Simulation summary

* CaSiF6 (R-3, no. 148), -2% uniaxial strain along [0001]: SevenNet-l3i5+D3(BJ) (machine-learned potential) (remark: doubtful: this method may have relaxed the cell to another structure than the given one) volume 16 Å³/atom
* PdNi4In (P-6m2): DFT (PBEsol) volume 13 Å³/atom
* BF2 (P21/c): r2SCAN+D3(BJ) volume 12 Å³/atom [experimental value: volume = 14.07 Å³/atom (diffraction)]
* Pb3Cd2Te5 (R-3m): PET-OMat-S (machine-learned potential) volume 33 Å³/atom
* La2CAt2 (P-3m1, no. 164): r2SCAN+D3(BJ) volume 33 Å³/atom
* AlB2-type MnB2 (P6/mmm): TM (remark: not the ground state) volume 7 Å³/atom [experimental value: volume = 7.92 Å³/atom (diffraction)]
* Ti6Sb2O (C2/m, no. 12): DFT (PBEsol) volume 16 Å³/atom
* Na2ZnBr2I2 (P1): r2SCAN meta-GGA volume 38 Å³/atom